Calculated properties

Pb26CrSe27 (I4/mmm) | HSEsol | ρ: 8.46 g/cm^3 | formation energy with respect to competing phases: 4 meV/atom
Ag2ZnSiSe4 (Pc), (010) surface | r2SCAN+rVV10 | surface energy γ: 0.3 J/m2
BeBr12Ta2Zr4(11-1) surface (P-1, No. 2) | r2SCAN+rVV10 | surface energy γ: 0.3 J/m2
GeMo2Nb2S8 (Cmce, No. 64) | r2SCAN+rVV10 | total magnetic moment per atom: 0.0 μ_B/atom
Mn15O16 (P4/mmm, No. 123) | r2SCAN+U | volume: 11 Å³/atom
mercury(II) selenide (Pmma, No. 51) | r2SCAN+rVV10 | volume: 30 Å³/atom [measured: HgSe (F-43m): volume = 27.98 Å³/atom (diffraction)]
Ag4Al3Cd (P3m1, No. 156) | r2SCAN | ρ: 7.59 g/cm^3 | formation energy with respect to competing phases: 39 meV/atom | atomization energy per atom: 2.93 eV per atom | density of states at the Fermi energy: 0.19 per eV per atom
GaN3Zr4 (P63/mmc, No. 194) | r2SCAN | bulk modulus B: 194 GPa
PbSb2O6-type calcium metaantimonate | PBE0 | total magnetic moment per atom: 0.0 μ_B/atom
La2N4ScZr (Imma, No. 74) | r2SCAN | bulk modulus B: 175 GPa
C9La4 (I-43d, No. 220) | r2SCAN+rVV10 | E_f: -0.3 eV per atom
Zn2SnSiAs4 (I-4) | r2SCANh | total magnetic moment per atom: 0.0 μ_B/atom
S12Sn5Tl4 (P-1, No. 2) | HSE06 | calculated band gap: 2.1 eV [measured: band gap = 1.51 eV]
CsCl-type ruthenium monosilicide | r2SCAN, for its lowest face | surface energy: 1.68 J/m2 | workfunction ϕ: 4.97 eV
BiO4Pa(101) surface (I41/amd, No. 141) | r2SCAN | surface energy γ: 0.8 J/m2
CoFeTi (Imma, No. 74) | r2SCAN | average energy of a set of vacancies: 2.08 eV
La8MoO32PdTa6 (P1, No. 1) | r2SCANh | E_f: -3.3 eV per atom
Ca3HfP2Se2 (Cmmm, No. 65) | r2SCAN+rVV10 | ρ: 4.66 g/cm^3 | formation energy with respect to competing phases: 121 meV/atom | atomization energy per atom: 5.01 eV per atom
NaNd3SiS7 (P63) | r2SCAN (remark: 4f moments left out) | total magnetic moment per atom: 0.0 μ_B/atom
aluminium antimonate(110) surface (I41md, No. 109), slab: large | the study of adsorption in HSE06+D4 (starting from r2SCAN's structures) | ΔE_ads(OH) at the HSE06-D4 level: 1.37 eV
Ac2AgS (Cmcm, No. 63) | r2SCAN+rVV10 | total magnetic moment per atom: 0.0 μ_B/atom
Hf2Ni4Sn3Ta2Zn (P-42m, No. 111) | r2SCAN | E_f: -0.4 eV per atom
Ba8Zr3TiSe4S12 (Cmmm) | vdW-DF3-opt2 | E_f: -2.0 eV per atom
F2OSr2 (P-3m1, No. 164) | r2SCAN | total magnetic moment per atom: 0.0 μ_B/atom